Calculated properties

At the PBEsol0 level, Cs₄PtPd intermetallic (R-3m) shows a calculated band gap of 1.63 eV.
At the hybrid DFT (HSE06) level, WHfSe₄ (tungsten hafnium selenide) (P-6m2) shows a calculated band gap of 0.00 eV.
According to DFT (PBE), Be₃ZnO₄ (beryllium zinc oxide) (Amm2) (+3.6% [001]/[010] shear strain) has a calculated band gap of 3.65 eV.
At the DFT (LDA) level, AuAg intermetallic (Pm-3m) shows a calculated band gap of 0.00 eV.
According to DFT (PBEsol), CdHgZn3S5 (R3m) (+0.8% biaxial strain in the (0001) plane) has a calculated band gap of 0.73 eV.
At the HSE06@PBE level, hexagonal GaP (+4.5% biaxial (11-20) strain at constant perpendicular cell length) shows a calculated band gap of 1.71 eV. Measurements on GaP (P63mc) find a band gap of 2.19 eV (nanostructure, film, 10 K, photoluminescence excitation).
At the DFT (r2SCAN) level, InB2N3 (Fmm2) shows a calculated band gap of 2.55 eV.
At the hybrid DFT (HSE06) level, cubic PbTiO₃ (Pm-3m) shows a calculated band gap of 2.70 eV.
At the DFT (PBEsol) level, GaVCGe (P3m1) (under an applied pressure of 1.5 GPa) shows a calculated band gap of 0.00 eV.
At the WC level, Al₈P₃As₅ (Cm) (33% unlike-species pairs, Cm ordering) shows a calculated band gap of 1.27 eV.
At the optB88-vdW level, Fe₄CoPt₂Ni intermetallic (Cm) (under biaxial strain of -0.75% in the (001) plane) shows a calculated band gap of 0.00 eV.
At the HSE06@PBE level, Al₄PAsSb₂ (Cm) (under biaxial strain of +1% in the (100) plane) shows a calculated band gap of 1.00 eV.
At the DFT (PBE) level, In₂Ga₃N₂As₃ (Imm2) (under uniaxial strain of +1% in the [100] direction) shows a calculated band gap of 0.00 eV.
At the DFT (r2SCAN) level, rock-salt CsH shows a calculated band gap of 2.67 eV. In the lab, CsH (Fm-3m) shows a band gap of 4.4 eV (at zero pressure).
At the DFT (PBE) level, TiV₂NbO₈ (titanium vanadium niobium oxide) (Cmmm) (-1.5% axial strain along [100] at fixed cross-section) shows a calculated band gap of 0.00 eV.
According to PBE+D3(BJ), beta-Mg3As2 (P-3m1) (-1% biaxial strain in the (10-10) plane) (remark: doubtful: the k-points may have missed a band edge, or a crossing of bands) has a calculated band gap of 0.85 eV. Measurements on unstrained Mg3As2 (cubic, Ia-3) find a band gap of 2.6 eV.
According to DFT (LDA), Sc₃In₂AlN₆ (scandium indium aluminum nitride) (P3m1) (under biaxial strain of +0.75% in the (0001) plane) has a calculated band gap of 0.63 eV.
According to PBEsol+D3(BJ), In₂GaAlO₆ (indium gallium aluminum oxide) (P-6m2) (under uniaxial strain of -1.6% in the [0001] direction) has a calculated band gap of 1.51 eV.
At the hybrid DFT (HSE06) level, KH2OCl (Cmcm) shows a calculated band gap of 6.60 eV.
According to DFT (r2SCAN), Ga2Al2AsSb3 (R3m) has a calculated band gap of 0.69 eV.
At the hybrid DFT (HSE06) level, B₃NPAs (P3m1) shows a calculated band gap of 0.80 eV.
At the DFT (PBE) level, Ge3Si5C4 (P3m1) (at 3 GPa) shows a calculated band gap of 0.00 eV.
According to RPBE, rock-salt LiBr (under an applied pressure of 5 GPa) has a calculated band gap of 5.59 eV. When LiBr (rock salt, Fm-3m) at ambient pressure is measured, the band gap is 7.6 eV (mostly low-temperature values).
At the DFT (PBEsol) level, NaCuTa₂O₆ (sodium copper tantalum oxide) (R3) (under an applied pressure of 2 GPa) shows a calculated band gap of 0.80 eV.